Calculated properties

Formula	Space group	Case	Theory	Remark	Result	lab value
W3NbSe8	P-6m2, No. 187	-	LDA	-	average DOS within approximately ±0.4 eV of the Fermi level 0.235 states/eV per atom	-
LiLuS2	R-3m, No. 166	under biaxial strain of -4.5% in the (0001) plane, other dimensions fixed	PBEsol	-	calculated energy gap 1.24 eV	-
Cs2KHSe2O8	C2/m	-	HSE06	-	calculated energy gap 6.09 eV	-
V4Ru3Co	P4/mmm, No. 123	-	r2SCAN	doubtful: it includes the strain energy of another functional's geometry	formation energy -0.27 eV per atom	-
Co2Pd3Mn4	C2/m, No. 12	-	PET-OMat-S (machine-learned potential)	-	formation energy 0.03 eV per atom	-
bismuth(III) fluoride (BiF3)	P6_3/mmc, No. 194	at a pressure of 5 GPa	r2SCAN	-	mean atomic volume 12.5 Å3/atom	BiF3 (Fm-3m) at ambient pressure: volume = 12.10 Å³/atom (295 K, diffraction)
hexagonal diamond elemental silicon	P6_3/mmc, No. 194	-	HSE06+BSE	-	median energy of optical excitations 4.050 eV	-
Mg4Au3Sb	I4/mmm, No. 139	-	HSE12s	-	average DOS within approximately ±0.2 eV of the Fermi level 0.216 states/eV per atom	-
carbon dioxide (CO2)	C2/c, No. 15	at a pressure of 1.5 GPa	SevenNet-l3i5+D3(BJ) (machine-learned potential)	-	mean atomic volume 13.3 Å3/atom	CO2 (Pa-3) at ambient pressure: volume = 14.82 Å³/atom (150 K, diffraction)
Pb3CdSe2Te2	R-3m, No. 166	-	GFN1-xTB (tight binding)	-	lowest Γ-point phonon frequency excluding acoustic modes (imaginary reported as negative) 43.28 cm^-1	-
LaZnAl2Si	I4mm	-	r2SCAN	-	unit-cell edge length a 4.250 Å; lattice parameter c 10.72 Å; mass density 4.910 g/cm3; average nearest-neighbor distance ⟨d_NN⟩ 2.643 Å	-
Sr2AsBr	R-3m, No. 166	-	HSE06	-	average electron effective mass 0.26 m_0	-
silver indium disulfide (AgInS2)	P3m1, No. 156	-	WC	-	calculated energy gap 0.00 eV	AgInS2 (tetragonal chalcopyrite-type): band gap = 1.87 eV
TaTiW2Mo2	I4/mmm, No. 139	-	HSE06	-	average DOS within approximately ±0.4 eV of the Fermi level 0.669 states/eV per atom	-
SbGaCl6	C2, No. 5	-	HSE06+BSE	-	median energy of optical excitations 6.772 eV	-
La4AgAuGe4	Cm, No. 8	-	PBEsol	-	formation energy -0.78 eV per atom	-
HfPt2S2Se4	P3m1, No. 156	at a pressure of 0.5 GPa	rev-vdW-DF2	-	average DOS within approximately ±0.2 eV of the Fermi level 0.097 states/eV per atom	-
HfMnCoRh	F-43m, No. 216	uniaxial strain ε = -0.5% along [001]	rMS-RPBEl	-	average DOS within approximately ±0.2 eV of the Fermi level 0.382 states/eV per atom; mean Fermi speed 4.161 10⁵ m/s; spin polarisation near the Fermi level 61.24 %; maximum site-projected spin moment 3.813 μ_B	-
EuAgTeF	P4/nmm	-	HSE06	-	calculated energy gap 1.89 eV	-
Mn3Ga	Fm-3m, No. 225	-	PET-OMat-S (machine-learned potential)	not the ground state	formation energy -0.07 eV per atom	-
Ni2Co3	I4/mmm	-	PET-OMat-S (machine-learned potential)	-	mean atomic volume 10.8 Å3/atom	-
HfNbS3Te	P3m1, No. 156	-	vdW-DF-cx	doubtful	average DOS within approximately ±0.2 eV of the Fermi level 0.552 states/eV per atom	-
CaCoS2O8	C2/m	+1% uniaxial strain along [100], other dimensions held	HSE06	-	total magnetic moment per atom 0.25 Bohr magnetons per atom	-
PtPd2Au	P4/mmm	+1% biaxial strain in the (001) plane	PBEsol	doubtful	energy relative to the unstrained structure 1.397 meV/atom	-
Sc6Ru4FeCo	P4/mmm, No. 123	uniaxial strain ε = +2% along [100]	HSE06	doubtful	energy relative to the unstrained structure 3.405 meV/atom; uniaxial normal stress (compression negative) 3.455 GPa	-
Sr2Zn7Al	P-4m2, No. 115	-	HSE06	-	calculated energy gap 0.00 eV	-
ordered Ba0.5Ca0.5MoO4	I-4, No. 82	-	PBEsol	-	lowest Γ-point phonon frequency excluding acoustic modes (imaginary reported as negative) 81.32 cm^-1; average electronic part of the relative permittivity 3.866; E_onset (α = 10 μm⁻¹) 4.012 eV; R(589 nm) 15.61 %; 589 nm refractive index 2.306; k at 589 nm 0.000	-
LaMnSbO6	P312, No. 149	(0001)-plane biaxial strain: -2%	PBEsol	-	calculated energy gap 1.53 eV	-
GaBPAs	R3m, No. 160	-	evGW0@r2SCAN	-	calculated energy gap 1.52 eV	-
CaCd3Se2Te2	P3m1, No. 156	-	r2SCAN	doubtful: the cell is unstable against strain in DFT	C11 52.98 GPa; C12 32.59 GPa; C13 29.63 GPa; C33 69.80 GPa; C44 -10.57 GPa	-
HgGa4P4Te	R3m, No. 160	-	r2SCAN	-	formation energy -0.36 eV per atom	-
ordered Zn0.2Cd0.2Hg0.6S0.4Te0.6	Pm, No. 6	(001)-plane biaxial strain: +1%	PBEsol	-	mean atomic volume 29.6 Å3/atom	-